We ran DFT (LDA) on Ti4CP2N in P-3m1 and found that its DOS near E$_{F}$ (about ±0.2 eV) is 0.468 states/eV per atom.

We ran DFT (PBEsol) on Al$_{8}$PNAs$_{2}$Bi$_{2}$Sb$_{2}$ in Pm (remark: doubtful: the cell and its end members may not have kept one structure) and found that its E$_{mix}$ (ref. Al$_{4}$PAsBiSb and Al$_{4}$NAsBiSb, both Pm) is 59.08 meV/atom.

When VBa$_{2}$O$_{4}$ in Fmmm is calculated with PBEsol+DMFT, the largest long-lived d-shell local moment in the paramagnetic state is 0.943 μB, the largest instantaneous d-electron local moment is 1.565 μB and the mass enhancement factor is 6.390.

When Sc substituting for Ti in Zr2TiSi2 in P4/mbm (1 in 6) is calculated with DFT (PBEsol), the DOS near E$_{F}$ (about ±0.4 eV) is 0.839 states/eV per atom.

We ran DFT (PBEsol) on Ga substituting for Al (2-fold site) in RhAl3 in P42/mnm (1 in 24) and found that its substitution energy E$_{sub}$ is 0.10 eV.

We ran DFT (PBEsol) on ZrMnO$_{3}$ in R3c and found that its calculated largest energy gap near the Fermi level is 1.708 eV and its calculated energy gap between occupied and unoccupied states is 1.708 eV.

We ran DFT (r2SCAN) on a neutral Sr vacancy in SrCo2N2 in I4/mcm (30-atom cell) and found that its average outward relaxation of the first-neighbor shell around the defect is 0.024 angstrom and its greatest distance moved by any host atom is 0.047 angstrom.

When a neutral Al interstitial in Al$_{3}$NiPt$_{2}$ in R3m (cell size N$_{atoms}$ = 24) is calculated with DFT (PBEsol), the DOS near E$_{F}$ (about ±0.4 eV) is 0.419 states/eV per atom.

When a (010) film of NbAgRb$_{2}$S$_{4}$ (thickness ≈ 14 Å, Te substituted for the outermost S) is calculated with DFT (r2SCAN), the VBM depth below vacuum is 5.06 eV.

When the (110) surface of TiV2Cr in P4/mmm (4.1 Å film) is calculated with DFT (PBEsol), the WF is 4.52 eV.

We ran HISS on the (311) surface plane of cubic CaF$_{2}$ (9.8-Å-thick slab) and found that its calculated energy gap is 8.69 eV. When bulk CaF2 (Fm-3m) is measured, the band gap is 11.8 eV.

We ran hybrid DFT (HSE06) on GaIn$_{3}$Sc$_{2}$N$_{6}$ in Pm and found that its calculated largest energy gap near the Fermi level is 1.457 eV and its calculated energy gap between occupied and unoccupied states is 1.457 eV.

When a neutral missing La atom in LaCsTe$_{2}$ in R$\bar{3}$m (28-atom supercell, elemental reference states) is calculated with TM (remark: doubtful: it includes the strain energy of another functional's geometry), the formation energy E$_{f}$ is 7.61 eV.

When the (10$\bar{1}$0) surface plane of Ni$_{5}$Mo in P$\bar{6}$2m (15.1-Å-thick slab) is calculated with DFT (PBEsol), the DOS near E$_{F}$ (about ±0.2 eV) is 1.189 states/eV per atom.

When CuSrTeF in P4/nmm is calculated with DFT (r2SCAN), the a-axis length is 4.240 angstrom and the unit-cell edge length c is 9.203 angstrom. Experimentally, it has a = 4.247, c = 9.2 Å (diffraction cell quoted from ICSD entry 183708).

We ran rVV10 on ReWMoTaSe$_{8}$ in Pmm2 and found that its highest phonon frequency at q = 0 for the cell used in the calculation is 301.4 cm-1, its E$_{mix}$ (ref. TaMo$_{2}$ReSe$_{8}$ and TaW$_{2}$ReSe$_{8}$, both Pmm2) is 0.921 meV/atom and its ν$_{VRH}$ is 0.246.

We ran hybrid DFT (HSE06) on a neutral missing Zn atom (site 4 of 4) in Zn$_{4}$HgS$_{4}$Se in Cm (cell size N$_{atoms}$ = 30) and found that its calculated largest energy gap near the Fermi level is 1.818 eV and its calculated energy gap between occupied and unoccupied states is 0.000 eV.

We ran DFT (r2SCAN) on a neutral missing Si atom (next to 4 Co, 2 Ge and 2 Ni) in Ni$_{2}$Co$_{2}$GeSi$_{3}$ in Pm (32-atom supercell, elemental reference states) and found that its formation energy E$_{f}$ is 2.98 eV.

We ran DFT (LDA) on a sheet of Re$_{2}$S$_{3}$Se in P$\bar{1}$ (number of layers: 1) and found that its CBM effective mass is 0.60 m0.

We ran DFT (r2SCAN) on a neutral missing H atom in HInO$_{2}$ in P2$_{1}$3 (cell size N$_{atoms}$ = 64) and found that its calculated largest energy gap near the Fermi level is 1.549 eV and its calculated energy gap between occupied and unoccupied states is 1.549 eV. As measured, HInO2 (Pmn21) has an optical gap of 3.7 eV (at an unstated temperature, by diffuse reflectance, on a powder).

When the (11$\bar{2}$0) surface plane of ZnMg$_{5}$ in P$\bar{6}$m2 (9.4-Å-thick slab) is calculated with DFT (PBEsol) (remark: doubtful), the DOS near E$_{F}$ (about ±0.2 eV) is 0.457 states/eV per atom.

When Cs4CdHgTe4 in I222 is calculated with PBEsol+D3, the CBM effective mass is 0.23 m0.

We ran hybrid DFT (HSE06) on the (100) surface plane of Al$_{4}$InPSb$_{4}$ in I$\bar{4}$ (14.4-Å-thick slab) and found that its E$_{vac}$ − E$_{CBM}$ is 4.35 eV.

When a neutral missing Ni atom (site 2 of 2) in CuNi$_{6}$Ge in P$\bar{6}$m2 (24-atom supercell, elemental reference states) is calculated with DFT (r2SCAN) (remark: doubtful: it includes the strain energy of another functional's geometry), the formation energy E$_{f}$ is 1.06 eV.